DFT results

With PBE+D3, we obtain for GaAl3N4 (gallium aluminum nitride) [P-43m, cubic] (-1.6% biaxial strain in the (001) plane) a calculated direct gap Eg,dir of 3.392 eV. Experimentally, Al0.75Ga0.25N (alloy, wurtzite, P63mc) has a band gap of 5.25 eV (film, 300 K, deep-UV photoluminescence). Calculations on HgCdSTe [P3m1, trigonal] (+1.5% uniaxial strain along [11-20], other dimensions held) with HSE03 (remark: doubtful: the gap is so narrow that the bands may be crossed or inverted) yield a calculated direct gap Eg,dir of 0.158 eV. Calculations on 3C-SiC with GGA-PBE yield a calculated direct gap Eg,dir of 4.527 eV. In the lab, it shows a smallest direct gap of 6.0 eV (3C, 298 K). Calculations on HYO2 [Pmn21, orthorhombic] with WC yield a calculated direct gap Eg,dir of 4.912 eV. Calculations on HgZn3S2Se2 [Cm] (+1.5% uniaxial strain along [100]) with HSE06@PBE yield a calculated direct gap Eg,dir of 1.331 eV. With HSE03, we obtain for Li4TiO4 (lithium titanium oxide) [Cmcm, orthorhombic] (-1% uniaxial strain along [001]) (remark: doubtful: the step to a band edge, which was taken from another method's bands, may not hold here) a calculated direct gap Eg,dir of 6.062 eV. Calculations on MgZnF4 [Cmmm] (+1.6% uniaxial strain along [010]) with r²SCAN yield a calculated direct gap Eg,dir of 5.857 eV. Calculations on MgZn5O6 [Cm] with GGA-PBE yield a calculated direct gap Eg,dir of 1.074 eV. With HSE, we obtain for BaAl2TiO6 (barium aluminum titanium oxide) [P4/mmm, tetragonal] a calculated direct gap Eg,dir of 1.676 eV. Calculations on a two-dimensional crystal of Bi5SbS9 with r2SCAN+D4 yield a calculated direct gap Eg,dir of 1.367 eV. Calculations on wurtzite GaN [P63mc] with AM05 yield a calculated direct gap Eg,dir of 1.970 eV. Experiment gives it a band gap of 3.4 eV (wurtzite, optical). Calculations on BeY3PS4 [P-43m, cubic] (-4.5% biaxial strain in the (001) plane) with PBE0@PBE yield a calculated direct gap Eg,dir of 2.989 eV. With HSE06@PBE, we obtain for ZrGeSiO6 [P2, monoclinic] (at 5 GPa) a calculated direct gap Eg,dir of 6.633 eV. With HSEsol, we obtain for Ba4Zr2SnPbO12 [I4/mmm, tetragonal] a calculated direct gap Eg,dir of 2.652 eV. Calculations on Ba2SrO3 (barium strontium oxide) [P-3m1, trigonal] (at 2 GPa) with GW (G0W0 from PBE) yield a calculated direct gap Eg,dir of 3.725 eV. Calculations on SnSi3Ge4 [Pmm2] (+2% biaxial strain in the (001) plane, other dimensions held) with PBE0@PBE (remark: doubtful: the step to a band edge, which was taken from another method's bands, may not hold here) yield a calculated direct gap Eg,dir of 1.320 eV. With r²SCAN, we obtain for Li2LuCl5 [I4/m] a calculated direct gap Eg,dir of 5.541 eV. With PBE0@PBE, we obtain for SnC3O8 [C2/m] a calculated direct gap Eg,dir of 3.249 eV. Calculations on pyrochlore Lu2Zr2O7 [Fd-3m] with r2SCAN0 yield a calculated direct gap Eg,dir of 4.974 eV. With HSE06@PBE, we obtain for Ga2AlPAs2 [P3m1, trigonal] a calculated direct gap Eg,dir of 1.543 eV. Calculations on Cd2Zn2S3Se [P3m1] (+3.6% uniaxial strain along [1-100]) with GW (G0W0 from PBE) yield a calculated direct gap Eg,dir of 1.501 eV. Calculations on B3 AlP (-0.5% biaxial strain in the (110) plane) with GW (G0W0 from PBE) yield a calculated direct gap Eg,dir of 4.142 eV. When unstrained AlP (F-43m) is measured, the smallest direct gap is 3.56 eV (300 K). Calculations on GaAlN2 (gallium aluminum nitride) [P3m1, trigonal] (+1% uniaxial strain along [11-20]) with DFT-LDA yield a calculated direct gap Eg,dir of 2.945 eV. Calculations on a two-dimensional crystal of HfW2S3Se3 with GGA-PBEsol yield a calculated direct gap Eg,dir of 0.555 eV.